{"compound": "Ti3Ag2", "space_group": "I4/mmm", "method": "PET-OMat-S (machine-learned potential)", "elastic constant C44 [GPa]": 72.38, "Poisson's ratio (Hill average)": 0.362, "longitudinal speed of sound in a polycrystal [km/s]": 4.574, "transverse speed of sound in a polycrystal [km/s]": 2.129, "elastic Debye temperature [K]": 276.4}
{"compound": "MnSnS3", "space_group": "P21/m", "system": "spins ferromagnetic", "method": "HSE06 hybrid DFT", "density of states within about 0.2 eV of the Fermi level [states/eV per atom]": 0.124, "spin polarisation near the Fermi level [%]": -32.23, "largest spin moment on one atom [μB]": 4.335}
{"compound": "Ge4SPoTe2", "space_group": "Fmm2", "method": "r2SCAN meta-GGA", "volume [Å³ per atom]": 27.2}
{"compound": "NbW2MoS8", "space_group": "P3m1", "system": "+2.4% uniaxial strain along [1-100]", "method": "N12", "density of states within about 0.4 eV of the Fermi level [states/eV per atom]": 0.202}
{"compound": "Ti4Zr4CN", "space_group": "C2/m", "method": "DFT (PBEsol)", "volume [Å³ per atom]": 16.2}
{"compound": "Na5LiSbAs", "space_group": "R3m", "method": "DFT (PBEsol)", "density of states within about 0.2 eV of the Fermi level [states/eV per atom]": 0.051}
{"compound": "Sn2Mn3S3Se2", "space_group": "R3m", "method": "TASK", "density of states within about 0.2 eV of the Fermi level [states/eV per atom]": 0.197, "spin polarisation near the Fermi level [%]": -5.94, "largest spin moment on one atom [μB]": 4.490}
{"compound": "Ge8H19AlCl2N2", "space_group": "P21", "method": "DD-RSH-CAM+SOC", "calculated band gap [eV]": 5.75}
{"compound": "CuAg3Cd2Ge2S2Te6", "space_group": "P1", "method": "HSE06 hybrid DFT", "longest distance from Cd to its first shell of neighbours [Å]": 2.902}
{"compound": "silver antimony disulfide", "space_group": "Pnma", "system": "+1% biaxial strain in the (010) plane", "method": "r2SCAN meta-GGA", "mean electron effective mass [electron masses]": 0.36}
{"compound": "titanium(IV) telluride", "space_group": "Cmce", "method": "PBEsol+DMFT", "largest lasting moment of a d shell in the paramagnet [μB]": 0.130, "largest instantaneous moment of a d shell [μB]": 1.538, "mass enhancement of the quasiparticles": 1.155}
{"compound": "Li2ReI6", "space_group": "P-31m", "method": "r2SCAN meta-GGA", "remark": "not the ground state; doubtful: it includes the strain energy of another functional's geometry", "formation energy [eV per atom]": -0.81}
{"compound": "SrCa2As2", "space_group": "P-3m1", "method": "r2SCAN meta-GGA", "bulk modulus [GPa]": 40}
{"compound": "ZrPt6Ag", "space_group": "P4/mmm", "system": "-2.4% biaxial strain in the (001) plane", "method": "r2SCAN meta-GGA", "strain normal to the (001) plane [%]": 2.938}
{"compound": "C7H5ClO2", "space_group": "P21", "method": "r2SCAN+D3(BJ)", "remark": "doubtful", "hole mass (harmonic mean over directions) [m_e]": 2.733}
{"compound": "Mn2FeSn3", "space_group": "Cmmm", "method": "PBEsol+DMFT", "largest lasting moment of a d shell in the paramagnet [μB]": 2.437, "largest instantaneous moment of a d shell [μB]": 2.878}
{"compound": "Cu2MoI6", "space_group": "R-3", "method": "DFT-LDA", "net magnetic moment [μB per atom]": 0.22}
{"compound": "Ta2NbMo3", "space_group": "I4/mmm", "system": "I4/mmm order with 67% unlike pairs", "method": "DFT-LDA", "remark": "doubtful: it includes the strain energy of another functional's geometry", "energy relative to the P4/mmm order [meV/atom]": 1.423}
{"compound": "Cd2Zn6S5Te3", "space_group": "P3m1", "method": "HSE06 hybrid DFT", "calculated band gap [eV]": 0.63}
{"compound": "NaMgSb", "space_group": "P4/nmm", "method": "DFT (PBEsol)", "lattice constant a [Å]": 4.610, "lattice constant c [Å]": 7.623, "density [g/cm³]": 3.465, "mean distance to the nearest neighbour [Å]": 2.980, "shortest distance from Na to its first shell of neighbours [Å]": 3.164, "longest distance from Na to its first shell of neighbours [Å]": 3.923, "measured": "a = 4.653, c = 7.64 Å (diffraction)"}
{"compound": "L10 FePt", "space_group": "P4/mmm", "method": "PBEsol+DMFT", "largest lasting moment of a d shell in the paramagnet [μB]": 2.670, "largest instantaneous moment of a d shell [μB]": 2.872}
{"compound": "Sc3CuSiS7", "space_group": "P63", "system": "+2.25% shear strain between [1-100] and [11-20]", "method": "DFT (PBEsol)", "energy relative to the unstrained cell [meV/atom]": 1.210, "shear stress [GPa]": 0.975}
{"compound": "MnPtSe3S", "space_group": "Pm", "system": "spins 120° spiral", "method": "HSE06 hybrid DFT", "calculated band gap [eV]": 0.00}
{"compound": "SnCd4Se4Te", "space_group": "R3m", "system": "+2.4% biaxial strain in the (0001) plane", "method": "r2SCAN meta-GGA", "strain normal to the (0001) plane [%]": -2.206}